Within DFT-r2SCAN, CaAg₄Sb₂ (No. 166) is found to have a lowest optical phonon at the zone centre (negative if imaginary) of 45.92 cm⁻¹. Within PET-MAD-S 1.6 (machine-learned potential), Cd₂Zn₂S₃Se (No. 25) is found to have a lowest optical phonon at the zone centre (negative if imaginary) of 45.53 cm⁻¹, a mean lattice thermal conductivity at 300 K of 8.347 W/(m K) and a mean lattice thermal conductivity at 300 K with a single isotope of each element of 8.659 W/(m K). Within DD-RSH-CAM, NaLaIn₂Br₆ (No. 146) is found to have a calculated band gap of 5.20 eV. Sr₂CdI₆ (No. 162) (at 3 GPa) was studied in MACE-MPA-0+D3(BJ) (machine-learned potential) (remark: without LO-TO splitting), where its top optical phonon equals 155 cm-1. HfTi₂ZrO₈ (No. 44) was studied in DFT-PBEsol, where its calculated smallest direct gap equals 2.516 eV. Within DFT-r2SCAN, Ti₂NiGa (No. 123) (on the lattice of Sc2NiGa) is found to have a net moment of 0.57 μB/atom. Within PET-OMat-S (machine-learned potential), TaMoAu (No. 65) is found to have a shear modulus (Hill average) of 58.88 GPa, a Young's modulus (Hill average) of 161.0 GPa, a highest zone-centre vibration of the computed cell of 214.8 cm⁻¹, a Poisson's ratio (Hill average) of 0.367, a longitudinal speed of sound in a polycrystal of 4.262 km/s and a transverse speed of sound in a polycrystal of 1.953 km/s. Within PBEsol+SOC, In₃Ir₂Ag (No. 123) is found to have a density of states within about 0.2 eV of the Fermi level of 0.392 states/eV per atom. BaSrSi (No. 216) was studied in DFT (LDA), where its longitudinal speed of sound in a polycrystal equals 3.360 km/s, its transverse speed of sound in a polycrystal equals 1.787 km/s and its elastic Debye temperature equals 178.2 K. Within HSE12s+SOC, Ba₄Mg₂Sb₃As (No. 8) is found to have a calculated smallest direct gap of 1.156 eV. Within DFT-HSE06, LaYCN₂O₂ (No. 156) (at 15 GPa) (remark: without LO-TO splitting) is found to have a top optical phonon of 2240 cm-1. Within DFT-PBEsol, NaAgTe (No. 194) is found to have a density of 5.591 g/cm³, a mean distance to the nearest neighbour of 2.941 Å, a lattice constant a of 4.718 Å, a lattice constant c of 7.962 Å and a mean distance from the Na site to its 12 nearest neighbours of 3.374 Å. Within PET-OMAD-S (machine-learned potential), InAlGa2Sb4 (Amm2) is found to have an energy of formation of -0.10 eV/atom. Within DSH, Rb₃YBr₆ (No. 148) (on the lattice of Rb3ScBr6) is found to have a calculated smallest direct gap of 7.592 eV. VFeCoGa (F-43m) (+1.6% biaxial strain in the (001) plane) was studied in SevenNet-0 (machine-learned potential) (remark: without LO-TO splitting), where its top optical phonon equals 202 cm-1. Within DFT-PBEsol, Sc₂In₂AlN₅ (No. 12) is found to have a bulk modulus of 201 GPa. Ca₂Pt₂Cd (No. 71) was studied in DFT-HSE06, where its density of states within about 0.2 eV of the Fermi level equals 0.328 states/eV per atom. In experiments on unstrained Cu2SiS3 (Cc), the band gap is 2.56 eV (powder). Cu2SiS3 (Cmc21) (+2% uniaxial strain along [100], other dimensions held) was studied in DFT (LDA), where its calculated band gap equals 1.21 eV. When CrSi2 (P6422) is measured, the highest zone-centre phonon is 456 cm⁻¹ (single crystal, 295 K, circularly polarised Raman). CrSi₂ (No. 123) was studied in DFT-PBEsol (remark: not the ground state; without LO-TO splitting), where its top optical phonon equals 460 cm-1. Within revTPSS, NaAlS₂ (No. 119) is found to have an energy of formation of -1.19 eV/atom. Within DFT-HSE06, Ti6InBi (P-6m2) is found to have an energy of formation of -0.14 eV/atom. Within r2SCAN+D3(BJ)-ATM, Ba₂TiNbO₆ (No. 225) (at 2 GPa) is found to have a density of states within about 0.2 eV of the Fermi level of 0.216 states/eV per atom. V2Co3 (I4/mmm) (at 4 GPa) was studied in PBEsol+SOC, where its density of states within about 0.2 eV of the Fermi level equals 1.004 states/eV per atom, its largest spin moment on one atom equals 1.132 μB and its largest orbital moment on one atom, in size equals 0.049 μB. Experiment gives unstrained MgBr2 (P-3m1) a band gap of 8.2 eV. MgBr₂ (No. 186) (on the lattice of MgCl2) was studied in r2SCAN+D3(BJ), where its calculated smallest direct gap equals 5.788 eV.